Computed values

According to DFT-HSE06, Cd5Se3Te2 in Cm has a calculated widest gap near the Fermi level of 0.991 eV and a calculated gap between filled and empty levels of 0.991 eV. When CdSe0.6Te0.4 (hexagonal, P63mc) is measured, the band gap is 1.55 eV (film, optical absorption). At the DFT-HSE06 level, Au substituting for Cu in Mg5CuO6 in C2/m (1 in 4) (remark: doubtful) shows a calculated widest gap near the Fermi level of 2.329 eV. At the r2SCANh level, YAlGe2O7 in C2 shows a calculated widest gap near the Fermi level of 5.340 eV and a calculated gap between filled and empty levels of 5.340 eV. According to DFT-HSE06, Cd substituting for Li (site 1 of 2) in Li2ZnGeSe4 in Pc (1 in 8) has a calculated widest gap near the Fermi level of 2.449 eV and a calculated gap between filled and empty levels of 0.000 eV. Experiment gives undoped Li2ZnGeSe4 (monoclinic, Pc) a band gap of 2.5 eV (approximate value).